SnSSe [P3m1], atomically thin sheet, layer count 1 by PET-OMat-S+D3(BJ) (machine-learned potential) -> energy of cleavage 0.34 J/m^2
bcc lithium, neutral C interstitial, 54-atom supercell by DFT (r2SCAN) -> near-Fermi-level density of states (DOS, window half-width ≈ 0.4 eV) 0.424 states/eV per atom
MnP-type nickel monosilicide, (001)-oriented surface, t_film = 8.3 Å by DFT-PBE (remark: doubtful: it includes the strain energy of another functional's geometry) -> surface energy σ 1.91 J/m^2
Cu, (001) film, about 7 Å thick by DFT (r2SCAN) -> calculated energy gap 0.00 eV
ordered W0.5Mo0.5Se2 [C2/m], atomically thin sheet, layer count 1 by PBE0@PBE -> calculated lowest direct bandgap 2.741 eV [experimental value: bulk W0.5Mo0.5Se2 (alloy, P63/mmc): smallest direct gap 1.56 eV (optical absorption at room temperature)]
CoCuSn2 [P-3m1] by PET-OMat-S (machine-learned potential) -> atomic volume 18.1 Å³ per atom
AlTaO4 [I41md], (110) surface, 9.2 Å film by HSE06@PBE -> calculated energy gap 4.97 eV
ordered Ga0.8Al0.2Sb [Cm], Se at the Sb position (site 3 of 5), 1 in every 15 substituted by DFT (r2SCAN) -> calculated ε(lowest unoccupied) − ε(highest occupied) 0.000 eV
La4Hf3TiO14 [R-3m] by DFT (r2SCAN) (remark: doubtful: it includes the strain energy of another functional's geometry) -> alloy formation enthalpy from the Fd-3m parent compounds La2Hf2O7 and La2Ti2O7 2.174 meV per atom
Ga2In2K [I4/mmm], (100)-oriented surface, t_film = 6.9 Å by PET-OMAD-S (machine-learned potential) -> surface energy σ 0.51 J/m^2
ordered PtGe0.5Si0.5 [Pmma], (100)-oriented surface, t_film = 4.9 Å by DFT (r2SCAN) -> mean nearest-neighbor separation 2.442 Å, film thickness t from the outermost nuclear positions 2.610 Å, minimum nearest-neighbour distance 2.428 Å
NiCoSi4 [R-3m], Sn at the Si position (10-fold site), 1 in every 16 substituted by DFT-PBE -> ΔE_sub 1.72 eV